Calculated properties

potassium yttrium zinc telluride (KY3Zn4Te2) in R3m was studied in r²SCAN, where its E_f equals -0.9 eV atom⁻¹. Rb4Pt2In intermetallic in R-3m was studied in r2SCAN+rVV10, where its E_f equals 0.0 eV atom⁻¹. Within r2SCAN+rVV10, thorium tin arsenide (ThSnAs) in P4/nmm is found to have a mean atomic volume of 26 Å^3/atom. Within r2SCAN+rVV10, Ge3Te2Br2 in R-3m is found to have a maximum eigenvalue of the hole effective-mass tensor of 3.93 m0, a separation ΔE between the top valence band and the next lower band at the hole band edge of 1.14 eV, a minimum energy separation to the next conduction band for states near the CBM of 0.00 eV, a minimum splitting between the top two valence bands near the VBM of 0.75 eV and an average in-plane me* of 0.29 m0. Within GGA-PBEsol, the (11-21) surface of LaCuCd intermetallic in P-62m is found to have a specific surface energy of 1.0 J/m^2. Fe2Be in I4/mmm was studied in r²SCAN, where its mean atomic volume equals 10 Å^3/atom. Within HSE, CsSbO2 in C2/c (remark: without LO-TO splitting) is found to have an ω_max(Γ) of 642 cm^-1. zinc thallium antimonide (Zn2TlSb2) in I4cm was studied in HSE, where its computed energy gap equals 0.0 eV. Within phonons alone in PBEsol, at 300 K, B2 RhAl in Pm-3m is found to have an electron mean free path λ (300 K) of 54.9 nm. Within r²SCAN, Ga in Fm-3m is found to have a mean atomic volume of 18 Å^3/atom. In the lab, Ga (Cmcm) shows a volume of 18.68 Å³/atom (257 K, diffraction). Within r²SCAN, calcium gallium arsenide (Ca3GaAs3) in Pnma is found to have a mean atomic volume of 25 Å^3/atom. Within r²SCAN, InTe-II is found to have a r2SCAN resistivity of a square wire of width 8 nm at 300 K of 35.2 μΩ·cm. Within LDA, rubidium uranium zirconium oxide (Rb2UZrO6) in Fm-3m is found to have a total (electronic + ionic) dielectric constant of 25. calcium nitride (Ca2N) in R-3m was studied in GGA-PBEsol, where its resistivity ρ at 300 K equals 11 μΩ·cm. Within r²SCAN, niobium ruthenium arsenide (NbRuAs) in P-62m is found to have a maximum local magnetic moment of 0.23 μ_B, a magnetization of 0.12 T, a magnitude of the spin polarization at the Fermi level of 57 % and an energy gain of the FM state over the most stable alternative spin configuration of 5.6 meV per magnetic atom. Within r²SCAN, InSn2I4Cl in I4/mcm is found to have a minimum directional electron effective mass of 0.59 m0, an effective electron mass mn* in the direction of largest mass of 0.69 m0, a DOS effective mass of electrons mde of 0.99 m0, a CB to CB+1 separation ΔE at the CBM k-point of 0.09 eV, a minimum energy separation to the next conduction band for states near the CBM of 0.00 eV and a hole effective mass in the lightest direction of 0.83 m0.